LaPtZnAl2 [P4/nmm] / DFT (r2SCAN) / states at the Fermi level: 0.52 per eV per atom
Tl2PbCeS4 [P2/m] / r2SCAN + SOC / valence spin splitting: 0.00 meV / valence spin splitting coefficient α: 0.00 eV Å / conduction spin splitting: 0.00 meV / conduction spin splitting coefficient α: 0.00 eV Å
Ac2OTe2 [Ibam] / r2SCAN+rVV10 / field gradient Vzz (Te): 7.89 ×10²¹ V/m² / field gradient's asymmetry (Te): 0.07
K3PrBi2Se6 [C2/m] / hybrid DFT (HSE06) (remark: 4f levels left out) / calculated band gap: 2.6 eV
SrAl [Cmcm] / DFT (r2SCAN) / formation energy: -0.2 eV/atom
V6O5F19 [P1] / hybrid DFT (HSE06) / calculated band gap: 3.5 eV
TlCdTeBr [P3m1] / r2SCAN+rVV10 shifted to the HSE06 gap / refractive index at long wavelengths: 2.51 / electronic permittivity: 6.30 / refractive index at 589 nm: 2.81 / birefringence at long wavelengths: 0.153 / birefringence at 589 nm: 0.280 / onset of direct absorption at 1 per μm: 2.44 eV
KCdUTe3 [P21/m] / r2SCAN+rVV10 / site moments (U): 2.81 μB
ScGaSn2 [P4/mmm] / DFT (r2SCAN) / states at Fermi level with spin-orbit coupling: 0.43 per eV per atom
T-gadolinium tantalate / DFT (r2SCAN) / net magnetic moment: 0.0 μB/atom; vs measured: GdTaO4 (C2/c): saturation moment per atom = 1.147 μB (powder, saturating magnetisation at 2 K and 9 T)
Cs2CuI2Cl4 [I4/mmm] / hybrid DFT (HSE06) / calculated least direct gap: 1.96 eV / calculated band gap with spin-orbit coupling: 1.80 eV
Ca2W3O8 [Cm] / r2SCAN+U / electron density of states mass: 14 m_e / effective density of conduction states at 300 K: 1.3e+21 per cm³ / distance to the next conduction band: 0.75 eV / hole mass: 3.0 m_e / hole density of states mass: 6.8 m_e / effective density of valence states at 300 K: 4.5e+20 per cm³
Cs2RbCoH6 [Fm-3m] / DFT (r2SCAN) / gap slope with pressure: 89.7 meV/GPa / calculated gap slope with log volume: -2.16 eV / calculated least direct gap slope with log volume: -2.35 eV / hydrostatic bulk modulus: 24.1 GPa
Ca4OCl6 [P63mc] / DFT (r2SCAN) / electrons per atom (filled shells, O 2p): 5.4 / band centre from the valence band top (filled shells, O 2p): -0.31 eV / electrons per atom (filled shells, Cl 3p): 5.8 / band centre from the valence band top (filled shells, Cl 3p): -1.74 eV
Ca6Pd5Cu [Immm] / DFT (r2SCAN) / plasma frequency: 4.44 eV / rms Fermi velocity: 7.81 ×10⁵ m/s / resistivity times mean free path: 21.2 ×10⁻¹⁶ Ω m² / lowest plasma frequency: 4.35 eV / highest plasma frequency: 4.50 eV / resistivity times mean free path along best axis: 20.6 ×10⁻¹⁶ Ω m²
Hf4In3 [P6/mmm] / DFT (r2SCAN) / interband ε2 (3 eV): 14 / interband ε2 (5 eV): 15
Sc4Hf3NbN8 [R-3m] / DFT (r2SCAN) / daylight through a 10 nm film: 77 % / width of hyperbolic range: 0.00 eV / mean interband ε2 from 800 to 2500 nm: 25
Ba2B4Se13 [P21/c] / DFT (r2SCAN) / volume: 25 Å³/atom; vs measured: volume = 24.36 Å³/atom (diffraction)
Sr3Ag8In3 [Immm] / DFT (r2SCAN) / resistivity times mean free path along worst axis: 19.4 ×10⁻¹⁶ Ω m²
Ba3LaY2Cu6O14 [Fmm2] / DFT (r2SCAN) / electrons per atom (filled shells, Y 4d): 1.2 / band centre from the Fermi level (filled shells, Y 4d): -3.95 eV / electrons per atom (filled shells, Cu 3d): 9.2 / band centre from the Fermi level (filled shells, Cu 3d): -2.94 eV / electrons per atom (filled shells, O 2p): 5.1 / band centre from the Fermi level (filled shells, O 2p): -3.17 eV
HgB4O6F2 [P-1] / DFT (r2SCAN) / calculated least direct gap with spin-orbit coupling: 3.78 eV
Sc3TaNb2C6 [C2/m] / DFT (r2SCAN) / shear modulus: 180 GPa / Young's modulus: 430 GPa / Poisson ratio: 0.20 / density: 6.76 g/cm³ / hydrostatic bulk modulus: 238 GPa / universal anisotropy index: 0.03
BaPuO2 [R-3m] / r2SCAN+U / nearest neighbours (Pu–O): 2.43 Å / nearest neighbours (Ba–O): 2.84 Å
LiBaSbCl6 [P312] / r2SCAN+rVV10 / hole mass (in the ab plane): 10 m_e / hole mass (along c): 2.9 m_e
Sc3NiZn8 [R3m] / DFT (r2SCAN) / volume: 16 Å³/atom
C36H34N2NiO6 [P-1] / r2SCAN+rVV10 / elastic constant (C44): 9.3 GPa / elastic constant (C55): 8.3 GPa / elastic constant (C66): 11.5 GPa / elastic constant (C14): 0.0 GPa / elastic constant (C15): 0.0 GPa / elastic constant (C16): 2.7 GPa
LaRhPtP2 [P4/nmm] / DFT (r2SCAN) / volume: 18 Å³/atom
Na2Ag2NpSe4 [C2/m] / DFT (r2SCAN) / volume: 25 Å³/atom
PuRu2SiC [Cmcm] / DFT (r2SCAN) / electrons per atom (filled shells, Pu 6d): 2.4 / electrons per atom (filled shells, Pu 5f): 5.2 / band centre from the Fermi level (filled shells, Pu 5f): -1.26 eV / electrons per atom (filled shells, Ru 4d): 7.2 / band centre from the Fermi level (filled shells, Ru 4d): -3.01 eV / electrons per atom (filled shells, Si 3p): 2.6
KCuVCl6 [C2] / r2SCAN+U+rVV10 shifted to the HSE06 gap / calculated onset above band gap: 0.11 eV / onset of direct absorption at 10 per μm: 3.66 eV / direct absorption at 589 nm: 0.00 per μm / efficiency of an ideal solar cell 0.5 μm thick by direct absorption: 9.9 %
MgSc2HfS6 [R3] / DFT (r2SCAN) / cohesive energy with spin-orbit coupling: 5.27 eV/atom
Rb8CrZr6Br20 [Fm-3m] / r2SCAN+rVV10 / volume: 33 Å³/atom